Calculated properties

| crystal | space group | case | method | remark | result | experiment |
|---|---|---|---|---|---|---|
| tetragonal Nb2HfO6 | #136 | neutral missing Hf atom (V_Hf), calculated in a cell of 36 atoms | r2SCAN meta-GGA | - | calculated largest spacing between adjacent energy levels near the Fermi level 2.182 eV; calculated E_LUMO − E_HOMO 0.000 eV | - |
| trigonal ordered AlSe0.75S0.25 | #156 | - | vdW-DF-cx | - | calculated largest spacing between adjacent energy levels near the Fermi level 1.191 eV; calculated E_LUMO − E_HOMO 1.191 eV | - |
| rhombohedral ordered Li3Sb0.5As0.5 | #166 | neutral missing Sb atom (V_Sb), calculated in a cell of 32 atoms | AM05 | doubtful: the moment doesn't fit the electron count, so bands are partly filled on this k-mesh | calculated largest spacing between adjacent energy levels near the Fermi level 0.408 eV; calculated E_LUMO − E_HOMO 0.000 eV | - |
| trigonal ordered Sn0.5Si0.5C | #156 | neutral Sn antisite on the Si site (Sn_Si) (site 3 of 3), calculated in a cell of 36 atoms | HSE06@PBE | - | calculated largest spacing between adjacent energy levels near the Fermi level 1.915 eV; calculated E_LUMO − E_HOMO 1.915 eV | - |
| trigonal LaY2LuO6 | #156 | Hf substitutional on Y (Hf_Y) (4-fold site), 1 out of 6 | DFT (PBEsol) | doubtful | calculated largest spacing between adjacent energy levels near the Fermi level 3.448 eV | - |
| Zn2BiNbN4 | Pm | Sn substituting for Bi, under -0.75% of biaxial strain in the (010) plane (on the ordered crystal's own axes), 1 in 4 | DFT (PBE) | - | calculated largest spacing between adjacent energy levels near the Fermi level 0.838 eV; calculated E_LUMO − E_HOMO 0.000 eV | - |
| tetragonal Y2InN3 | #139 | neutral In self-interstitial (In_i), calculated in a cell of 30 atoms | DFT-LDA | - | calculated largest spacing between adjacent energy levels near the Fermi level 0.570 eV; calculated E_LUMO − E_HOMO 0.000 eV | - |
| SbSBr | Pnma | - | r2SCAN+rVV10 | - | calculated largest spacing between adjacent energy levels near the Fermi level 1.907 eV; calculated E_LUMO − E_HOMO 1.907 eV | optical gap 2.2 eV (approximate, light absorption) |
| rhombohedral GeSi2N4 | #160 | neutral Si antisite on the Ge site (Si_Ge) (6-fold site), calculated in a cell of 28 atoms | HSE06@PBE | - | calculated largest spacing between adjacent energy levels near the Fermi level 4.122 eV; calculated E_LUMO − E_HOMO 4.122 eV | - |
| monoclinic VSeO4 | #14 | - | HSE06 hybrid DFT | doubtful | calculated largest spacing between adjacent energy levels near the Fermi level 3.131 eV | - |
| In2GaP3 | P3m1 | under +0.5% of biaxial strain in the (0001) plane ({111} on the underlying cubic axes) | DFT (PBE) | - | calculated largest spacing between adjacent energy levels near the Fermi level 0.590 eV; calculated E_LUMO − E_HOMO 0.590 eV | - |
| tetragonal Ga2S2Te | #109 | neutral Li interstitial defect (Li_i), calculated in a cell of 30 atoms | DFT (PBE) | - | calculated largest spacing between adjacent energy levels near the Fermi level 1.867 eV; calculated E_LUMO − E_HOMO 0.000 eV | - |
| monoclinic HfO2 | #14 | neutral missing O atom (V_O) (4-fold site), calculated in a cell of 24 atoms | HSE06@PBE | - | calculated largest spacing between adjacent energy levels near the Fermi level 3.060 eV; calculated E_LUMO − E_HOMO 2.316 eV | undoped HfO2 (monoclinic, P21/c): band gap 5.7 eV |
| HfTi3O8 | Pm | neutral O vacancy (site 6 of 8), 24-atom cell | GFN1-xTB (tight binding) | doubtful: it relaxed to a cell whose proportions differ from the given one's by over 8% | calculated largest spacing between adjacent energy levels near the Fermi level 1.049 eV; calculated E_LUMO − E_HOMO 0.984 eV | - |
| cubic ordered Sn0.125Si0.875 | #215 | neutral Si antisite on the Sn site (Si_Sn), calculated in a cell of 64 atoms | r2SCAN meta-GGA | - | calculated largest spacing between adjacent energy levels near the Fermi level 0.471 eV; calculated E_LUMO − E_HOMO 0.471 eV | - |
| monoclinic ordered Si0.5Ge2.5N4 | #6 | Sb substitutional on Ge (Sb_Ge) (site 2 of 5), x_Sb = 10% | TPSS | doubtful: the cells may be in different spin or electronic states, so their differences needn't come from the stated change | calculated largest spacing between adjacent energy levels near the Fermi level 1.662 eV; calculated E_LUMO − E_HOMO 0.000 eV | - |
| monoclinic Zn6S2Se3Te | #6 | neutral missing S atom (V_S) (site 2 of 2), calculated in a cell of 24 atoms | DFT-LDA | - | calculated largest spacing between adjacent energy levels near the Fermi level 1.225 eV; calculated E_LUMO − E_HOMO 1.225 eV | - |
| B6PN5 | P31m | neutral B vacancy (next to 3 N), 36-atom cell | HSE06 hybrid DFT | - | calculated largest spacing between adjacent energy levels near the Fermi level 2.059 eV; calculated E_LUMO − E_HOMO 0.941 eV; total magnetization of the cell 1 Bohr magnetons; highest spin moment of any atom 0.207 Bohr magnetons | - |
| trigonal ordered Mo0.5W0.5Se2 | #164 | neutral W antisite on the Mo site (W_Mo), calculated in a cell of 36 atoms | rev-vdW-DF2 | - | calculated largest spacing between adjacent energy levels near the Fermi level 0.879 eV; calculated E_LUMO − E_HOMO 0.879 eV | Mo0.5W0.5Se2 (monolayer, P63/mmc): optical gap 1.57 eV (monolayer, 300 K, photoluminescence) |
| Sc4AlN5 | C2/m | neutral Sc vacancy (site 1 of 2), 30-atom cell | r2SCAN meta-GGA | doubtful: the moment doesn't fit the electron count, so bands are partly filled on this k-mesh | calculated largest spacing between adjacent energy levels near the Fermi level 1.084 eV; calculated E_LUMO − E_HOMO 0.000 eV | - |
| monoclinic Pb4SnSe5 | #12 | In substitutional on Pb (In_Pb) (site 1 of 2), 1 out of 12 | DFT-LDA | - | calculated largest spacing between adjacent energy levels near the Fermi level 0.336 eV; calculated E_LUMO − E_HOMO 0.000 eV | - |
| hexacelsian (BaAl2Si2O8) | #147 | Sn substitutional on Si (Sn_Si), 1 out of 6 | PBE+D3(BJ) | - | calculated largest spacing between adjacent energy levels near the Fermi level 4.062 eV; calculated E_LUMO − E_HOMO 4.062 eV | - |
| alpha-Si3N4 | P31c | C substituting for N (site 2 of 4), 1 in 16 | HSE06 hybrid DFT | - | calculated largest spacing between adjacent energy levels near the Fermi level 3.786 eV; calculated E_LUMO − E_HOMO 0.000 eV | undoped Si3N4 (P31c): optical gap 5.6 eV (powder, diffuse reflectance edge) |
| trigonal ordered Sc0.5Al0.5N | #156 | S substitutional on N (S_N) (site 3 of 6), 1 out of 18 | revPBE | - | calculated largest spacing between adjacent energy levels near the Fermi level 2.518 eV; calculated E_LUMO − E_HOMO 0.000 eV | - |